First-principles data

At the HSE06@PBE level, an atomically thin sheet of BiAs₂SbSe₃Te₃ shows a calculated bandgap of 1.05 eV.

At the PET-OMat-S (machine-learned potential) level, InBNAs (Cm, #8) (remark: doubtful: it includes the strain energy of another functional's geometry) shows a formation energy per atom of 0.39 eV per atom.

At the WC level, ZrSc₂BaS₄ (C2/m, #12) (biaxially strained by -0.75% in the (001) plane) shows an average DOS within approximately ±0.2 eV of the Fermi level of 0.389 states/eV per atom.

At the rigid-ion Morse (force field) level, TiZrSr₂O₆ (P4/mmm, #123) shows a mean atomic volume of 13.2 Å³ per atom.

According to r²SCAN, Ta₄ZrC₅ (R3̄m, #166) (uniaxial strain ε = +0.8% along [0001]) has a mean atomic volume of 11.5 Å³ per atom.

According to Stillinger-Weber (force field), CdHg2S3 (P3m1) has a lowest Γ-point phonon frequency excluding acoustic modes (imaginary reported as negative) of 49.44 cm-1.

At the MACE-MPA-0 (machine-learned potential) level, InS (indium monosulfide) (Pnnm, #58) (Pnnm before geometry optimization) (remark: doubtful: it relaxed to a cell whose proportions differ from the given one's by over 8%) shows a mean atomic volume of 24.9 Å³ per atom. Measurements on it find a volume of 23.29 Å³/atom (diffraction).

At the GGA-PBE level, an atomically thin sheet of CoSBr (remark: doubtful) shows an average DOS within approximately ±0.2 eV of the Fermi level of 0.275 states/eV per atom.

According to HSE06@PBE, an atomically thin sheet of BiSbS₃ has an E_vac − E_CBM of 4.87 eV.

At the MS2 level, NbTa₂HfC₄ (P2/m, #10) shows an average DOS within approximately ±0.2 eV of the Fermi level of 0.310 states/eV per atom.

According to SevenNet-l3i5 (machine-learned potential), GaInPAs (P3m1, #156) has a mean atomic volume of 25.2 Å³ per atom.

At the WC level, an atomically thin sheet of SnCaSe₂Te (remark: doubtful) shows a work function Φ of 5.20 eV.

At the GGA-PBE level, BiNa₂PO₆ (R3̄, #148) (remark: doubtful) shows a reciprocal of the direction-averaged inverse hole effective mass of 5.463 m0.

According to GGA-PBE, Hf₂Pd (Fm3̄m, #225) has a mean atomic volume of 22.4 Å³ per atom. When Hf2Pd (I4/mmm) is measured, the volume is 19.48 Å³/atom (diffraction).

At the GGA-PBEsol level, a sheet of PtSe2 (+4% uniaxial strain in its plane, at right angles to a shortest lattice vector) shows a calculated bandgap of 1.18 eV.

At the GGA-PBE level, ZnCa₃O₄ (R3̄m, #166) shows a m_e* of 0.46 m0.